Sc4 Sn1 Te3 [Pm-3m], in the Sc4GeTe3 lattice | PBEsol | average DOS within approximately ±0.2 eV of the Fermi level 0.452 states/eV per atom | GH 39.71 GPa | VRH Young's modulus 103.0 GPa | elastic stiffness c11 208.8 GPa | elastic stiffness c12 22.80 GPa | elastic stiffness c44 20.57 GPa
Al1 Pb1 Ta4 [I422] | PET-OMAD-S (machine-learned potential) | GH 66.57 GPa | VRH Young's modulus 176.1 GPa | elastic stiffness c11 247.5 GPa | elastic stiffness c12 122.2 GPa | elastic stiffness c13 121.5 GPa | elastic stiffness c33 267.5 GPa
Ga3 N1 P2 [P3m1] | PBEsol | GH 52.49 GPa | VRH Young's modulus 133.8 GPa | elastic stiffness c11 166.5 GPa | elastic stiffness c12 65.70 GPa | elastic stiffness c13 53.21 GPa | elastic stiffness c33 215.8 GPa
Ag2 Hf1 Mg1 Se4 [I-4] | PBEsol | me* 0.37 m0
Cs2 S2 Se1 [Cmc21] | M06-2X | calculated band gap Eg 4.42 eV
CdSn2ZnO4 [Imm2] | vdW-DF-cx | calculated band gap Eg 1.00 eV
Bi1 La2 O4 Te2 Y1 [Amm2] | SevenNet-l3i5 (machine-learned potential) (remark: without LO-TO splitting) | highest optical phonon frequency at Γ 490 1/cm
Ge3 V5 [P63/mcm], +3% (0001) biaxial strain | PBEsol | average DOS within approximately ±0.4 eV of the Fermi level 1.009 states/eV per atom | spin polarization around the Fermi energy 3.64 % | maximum site-projected spin moment 0.425 μB | strain-induced change in total energy 31.22 meV/atom | mean in-plane stress σ∥ (positive = tensile) 11.27 GPa
C4H10Cl2N6O4Zn [P21/c], under 8 GPa | BEEF-vdW | calculated Eg^dir 4.623 eV
Ba1 Cu3 In1 S4 [Ama2] | HSE06 | calculated Eg^dir 2.104 eV | median photon energy of the optical transitions 6.354 eV; vs experiment: band gap = 2.02 eV (UV-vis diffuse reflectance)
H6 Rh1 Y1 [R-3m], uniaxially strained by -1% along [0001] | PBEsol | volume 7.8 Å3/atom
Au2 Cd1 Se1 Si1 Te3 [P1] | vdW-DF-cx (remark: doubtful) | direction-averaged hole mass mh (harmonic mean) 0.813 m0
InSeS [C2/m] | r2SCAN (remark: doubtful: it includes the strain energy of another functional's geometry) | ΔEf -0.59 eV/atom
ordered MgTiIrIn0.5Al0.5 [P-4m2], +1% (001) biaxial strain | WC | direction-averaged hole mass mh (harmonic mean) 0.683 m0
Pt5CoAl4 [P4/mmm] | PBEsol | calculated density 13.57 g/cm3 | nearest-neighbor distance averaged over all atoms 2.638 Å | a-axis length 2.825 Å | c-axis length 17.51 Å | ⟨dNN⟩ (Pt site, 8-fold coordination) 2.657 Å
cubic perovskite SrFeO3, +2% (001) biaxial strain | PBEsol+DMFT | calculated band gap Eg 0.00 eV; vs experiment: SrFeO3 (Pm-3m): band gap = 0.0 eV (film, ellipsometry)